{"compound": "tetragonal calcium titanate perovskite", "system": "under uniaxial strain of -2.25% in the [001] direction", "method": "rigid-ion Morse (force field)", "volume [Å³ per atom]": 11.2, "measured": "unstrained CaTiO3 (I4/mcm): volume 11.76 Å³/atom (298 K, diffraction)"}
{"compound": "Cd5Hg3S7Te", "space_group": "Cm, #8", "method": "CAM-B3LYP", "theoretical E_gap [eV]": 3.69}
{"compound": "V5Mn3", "space_group": "P4/mmm", "method": "PET-OMat-S (machine-learned potential)", "remark": "without LO-TO splitting", "ω_max(Γ) [1/cm]": 351}
{"compound": "Heusler FeCo2Ga", "system": "6 GPa", "method": "hybrid DFT (HSE06)", "theoretical E_gap [eV]": 0.00, "measured": "FeCo2Ga (Fm-3m) at ambient pressure: band gap 0 eV (metallic, no gap)"}
{"compound": "Cd2Hg2STe3", "space_group": "P3m1, #156", "system": "+0.5% isotropic strain within the (0001) plane", "method": "r²SCAN+D4+SOC", "ΔE vs. the undeformed cell [meV/atom]": 0.380, "average in-plane normal stress (+ tensile, − compressive) [GPa]": 0.373}
{"compound": "In4Al2N5Sb", "space_group": "P3m1, #156", "method": "hybrid DFT (HSE06)", "near-Fermi-level density of states (DOS, window half-width ≈ 0.4 eV) [states/eV per atom]": 0.088}
{"compound": "Cs2LiCrH6", "space_group": "P-3m1, #164", "system": "spin polarisation off", "method": "SOGGA", "theoretical E_gap [eV]": 0.00}
{"compound": "MgHfPd2", "space_group": "Fm-3m, #225", "method": "BLYP", "volume [Å³ per atom]": 18.0}
{"compound": "Ge3Si3N8", "space_group": "R3", "system": "+1.5% biaxial strain in the (0001) plane, other dimensions held", "method": "LAK", "theoretical E_gap [eV]": 3.55}
{"compound": "HfSbTe4", "space_group": "C2/m", "system": "C2/m order with 67% unlike pairs", "method": "DFT (LDA)", "near-Fermi-level density of states (DOS, window half-width ≈ 0.4 eV) [states/eV per atom]": 0.479}
{"compound": "Ti2PtAl3", "space_group": "Cmmm", "method": "MACE-MPA-0 (machine-learned potential)", "formation enthalpy [eV atom⁻¹]": -0.68}
{"compound": "SO3", "space_group": "R-3c", "method": "DFT (r2SCAN)", "remark": "doubtful: two programs disagree under PBEsol", "theoretical E_gap [eV]": 2.23}
{"compound": "BaYSe2H", "space_group": "P4/mmm", "system": "on the lattice of BaYSe2F", "method": "PET-MAD-S 1.6+D3(BJ) (machine-learned potential)", "incompressibility [GPa]": 45}
{"compound": "Zr3IrNi3Si5", "space_group": "R3m, #160", "method": "MACE-MPA-0 (machine-learned potential)", "remark": "without LO-TO splitting", "ω_max(Γ) [1/cm]": 310}
{"compound": "post-aragonite calcium carbonate", "system": "4 GPa", "method": "rSCAN", "volume [Å³ per atom]": 9.9, "measured": "CaCO3 (R-3c) at ambient pressure: volume 12.24 Å³/atom (diffraction)"}
{"compound": "IrPt5", "space_group": "C2/m, #12", "method": "DFT (LDA)", "near-Fermi-level density of states (DOS, window half-width ≈ 0.2 eV) [states/eV per atom]": 1.605}